Computed values

compound  symmetry  system  method  remark  V/N [A^3/atom]  observed
orthorhombic Fe1 Pd2 Pt1  Pmmm  -  GGA-PBE  -  15  -
trigonal Bi2 Pt3  P-3m1  -  GGA-PBEsol  -  23  -
TaP  I41md  -  GGA-PBEsol  -  16  -
tetragonal tellurium diiodide (TeI2)  P42/mnm  P = 0.5 GPa  PBE+D3+SOC  -  44  -
orthorhombic B1 Re3  Cmcm  -  PET-OMAD-S (machine-learned potential)  -  12  volume = 12.21 Å³/atom (diffraction)
orthorhombic S2 Se1 Sn3  Immm  (100) in-plane biaxial strain of -1%  GGA-PBEsol  -  24  -
W2MoS3Se3  Cm  -0.75% biaxial strain in the (001) plane  optB88-vdW  -  20  -
orthorhombic Ge1 Ta2 Te1  Imm2  (010) in-plane biaxial strain of -3%  CHGNet 0.3.0 (machine-learned potential)  doubtful: it relaxed to a cell whose proportions differ from the given one's by over 8%  21  -
monoclinic Ag1 Cl6 Li5  C2/m  -  PET-OMAD-S+D3(BJ) (machine-learned potential)  -  16  -
trigonal Al3 Ga1 N4  P3m1  -  CHGNet 0.3.0 (machine-learned potential)  -  11  -
orthorhombic Mo2 Si6 W1  C222  under uniaxial strain of +0.8% in the [010] direction  GGA-PBEsol  -  13  -
trigonal Ge3 Si1  P3m1  (0001) in-plane biaxial strain of +1.5%  r²SCAN  -  23  -
BaSrTi2O6  Pmm2  -  optB88-vdW  -  13  -
γ-tungsten trioxide  -  -  r²SCAN  -  13  volume = 13.24 Å³/atom (diffraction)
tetragonal Au1 Cu2  I4/mmm  under uniaxial strain of +1% in the [110] direction  GGA-PBEsol  -  13  -
bronze-phase titanium dioxide  -  under uniaxial strain of +2% in the [010] direction  Buckingham (force field)  -  12  unstrained TiO2 (P42/mnm): volume = 10.38 Å³/atom (diffraction)
monoclinic indium monoselenide  -  P = 1 GPa  PET-OMat-S+D3(BJ) (machine-learned potential)  doubtful: it relaxed to a cell whose proportions differ from the given one's by over 8%  24  -
trigonal Cd1 S2 Zn1  P3m1  -  DFT-LDA  -  21  -
monoclinic lutetium tantalate (LuTaO4)  C2  -  MACE-MPA-0 (machine-learned potential)  -  13  LuTaO4 (P2/c): volume = 11.92 Å³/atom (diffraction)
rhombohedral Bi1 Ga1 Se2 Te1  R3m  -  PBE+D3(BJ)  -  27  -
Heusler Ni2MnIn  -  -  GGA-PBEsol  -  13  volume = 13.96 Å³/atom (diffraction)
monoclinic Hf1 S1 Se1  C2/m  -  PBE+D3(BJ)  -  23  -
hexagonal Mo1 Sc1 Ti6  P-6m2  -  GGA-PBE  -  18  -
orthorhombic C1 N3 Ti8  C222  P = 8 GPa  PET-OMAD-S (machine-learned potential)  -  12  -
Al3NAs2  I-4m2  -  GGA-PBEsol  -  18  -
NbSbO5  Cc  -1.6% biaxial strain in the (001) plane  MACE-MPA-0 (machine-learned potential)  -  12  -
half-Heusler LuNiBi  F-43m  -1.5% biaxial strain in the (001) plane  GGA-PBE  -  22  -
cubic Al1 Co1 Ni1 Ru1  F-43m  -  GGA-PBEsol  -  12  -
rhombohedral Sb2 Se2 Te1  R-3m  (0001) in-plane biaxial strain of +3%  MACE-MPA-0+D3(BJ) (machine-learned potential)  -  28  unstrained Sb2 Se2 Te1 (R3m): volume = 28.79 Å³/atom (diffraction)
tetragonal Pb3 S1 Se2  I4/mmm  -  GGA-PBEsol  -  28  -
orthorhombic S10 Ta3 V1  Pmm2  P = 1 GPa  MACE-MPA-0 (machine-learned potential)  -  22  -
orthorhombic Al8 Cu1 Ir2 Pt1  C222  -  SevenNet-0 (machine-learned potential)  -  16  -